DFT results

LuTaO4 (lutetium orthotantalate) (No. 11) by r2SCANh -> volume 9.9 Å³ per atom; vs measured: LuTaO4 (P2/c): volume = 11.92 Å³/atom (diffraction)
Lu(IO3)(SO4) (No. 2) by r2SCAN+rVV10 -> volume 14.2 Å³ per atom
NaMn2AsSe (No. 99) by r2SCAN -> volume 24.4 Å³ per atom
TlErS2 (R-3m) by PBE -> volume 26.1 Å³ per atom; vs measured: volume = 25.43 Å³/atom (diffraction)
TiNBr (titanium nitride bromide) (No. 59) by PBE -> volume 21.1 Å³ per atom; vs measured: volume = 18.26 Å³/atom (diffraction)
V9Ir3Si4 (No. 25) by r2SCAN -> volume 12.9 Å³ per atom
NbSiO4 (No. 141) by r2SCAN -> volume 10.7 Å³ per atom
Fe2O3 (Pna21) by r2SCAN+U+rVV10 -> volume 10.6 Å³ per atom; vs measured: volume = 10.56 Å³/atom (diffraction)
CaLa2MgAl2 (No. 65) by r2SCAN -> volume 28.4 Å³ per atom
SrMn4Bi3Te2 (No. 187) by r2SCAN -> volume 27.0 Å³ per atom
Na2CdI4 (No. 121) by HSEsol -> volume 46.3 Å³ per atom
Rb5S2Cl (No. 14) by r2SCAN+rVV10 -> volume 35.4 Å³ per atom
K2ReMnH6 (No. 225) by r2SCAN -> volume 11.7 Å³ per atom
Tl2Au4S3 (No. 59) by r2SCAN -> volume 24.6 Å³ per atom; vs measured: volume = 23.30 Å³/atom (diffraction)
Cs2La2Ti3O10 (No. 139) by r2SCAN -> volume 14.6 Å³ per atom
RbNaLi3Br5 (No. 4) by r2SCAN -> volume 30.3 Å³ per atom
CaGdCu2Ge2 (P-3m1) by r2SCAN -> volume 20.1 Å³ per atom
Li5MgSnBi (No. 25) by HSE06 -> volume 19.1 Å³ per atom
Na3Ag2Cu(CN)6 (No. 12) by r2SCAN -> volume 16.9 Å³ per atom
TiVS2 (P-3m1), no spin by r2SCAN -> volume 14.0 Å³ per atom
Co2O(SO4) (No. 141) by r2SCAN+U+rVV10 -> volume 11.2 Å³ per atom
FeTa4Te4 (No. 66) by r2SCAN+rVV10 -> volume 28.7 Å³ per atom
alpha′-NaV2O5 by r2SCAN+U -> volume 12.2 Å³ per atom; vs measured: volume = 12.12 Å³/atom (diffraction)
KMnO2 (No. 63) by r2SCAN+U+rVV10 -> volume 12.8 Å³ per atom